Mg3Pd2Pt2 (C2/m, #12) by r2SCAN -> interband ε_2 averaged over 800–2500 nm 34
CsRb2K3Cl6 (C2/m, #12) by r²SCAN+rVV10 -> first-neighbor distance r(K–Cl) 3.09 Å, first-neighbor distance r(Rb–Cl) 3.27 Å, first-neighbor distance r(Cs–Cl) 3.37 Å
Mo2PdPt3 (Pmm2, #25) by r2SCAN -> elastic modulus c44 179 GPa, elastic modulus c55 88.2 GPa, elastic modulus c66 169 GPa
Hf3Co (Cmcm, #63) by r2SCAN -> d ln M/d ln V 2.03, bulk modulus under hydrostatic loading 118 GPa
Ba2Cu3ScO6 (P4/mmm, #123) by r²SCAN+U -> average net Bader charge per Ba atom 1.53 e, average net Bader charge per Cu atom 0.87 e, average net Bader charge per Sc atom 2.12 e, average net Bader charge per O atom -1.30 e
La2CuScS5 (Pnma, #62) by r2SCAN -> shear modulus 40.2 GPa, elastic modulus (E) 104 GPa, Poisson's ratio (μ) 0.29, ρ 4.74 g/cc, bulk modulus under hydrostatic loading 82.2 GPa, elastic anisotropy index Aᵁ 0.26
Ti4MnFe (P4/mmm, #123) by r2SCAN -> saturation magnetic polarisation J_s 0.29 T, spin polarization ratio at the Fermi level 0.0 %
Tl4Mn3InF12 (Im-3m, #229) by r²SCAN+U -> indium 5s occupation number per atom 0.9, VBM-referenced center of mass of the occupied In 5s partial DOS -4.46 eV, indium 5p occupation number per atom 0.6, VBM-referenced center of mass of the occupied In 5p partial DOS -7.77 eV, fluorine 2p occupation number per atom 5.6, VBM-referenced center of mass of the occupied F 2p partial DOS -6.44 eV
NaSn2Sb2 (R-3m) by r²SCAN+rVV10 -> DOS at the Fermi level (SOC included) 0.45 per eV per atom
Si3H (R-3m, #166) by r²SCAN+rVV10 -> first-neighbor distance r(Si–H) 1.49 Å, first-neighbor distance r(Si–Si) 2.34 Å
Co2Sn3 (P63/mmc, #194) by r2SCAN -> unscreened Drude plasma frequency ħω_p 3.94 eV, lowest unscreened intraband plasma energy over electric-field directions 1.35 eV, lowest plasmon energy 15.27 eV, solar absorptance of an opaque sample 42 %, T_vis of a 10 nm film 20 %, bandwidth of hyperbolic dispersion 0.14 eV
Sr2ErReO6 (Fm-3m) by r2SCAN -> imaginary part of the interband dielectric function at 3 eV 0.01, imaginary part of the interband dielectric function at 5 eV 4.9
Na2AmS3 (C2/m, #12) by r2SCAN -> density of states at the Fermi energy 0.27 per eV per atom
Ti3Ir2CuGa2Al (Amm2, #38) by r2SCAN -> elastic modulus c44 88.2 GPa, elastic modulus c55 102 GPa, elastic modulus c66 100 GPa
Mg6Ga10Al (P-31m, #162) by r2SCAN -> mean atoms-in-molecules (AIM) basin volume for Mg 6.5 Å³, mean atoms-in-molecules (AIM) basin volume for Ga 26.1 Å³, mean atoms-in-molecules (AIM) basin volume for Al 19.5 Å³
CrTaO4 (I41md) by r²SCAN+U -> B_0 233 GPa [measured: CrTaO4 (alloy, P42/mnm): bulk modulus 181 GPa]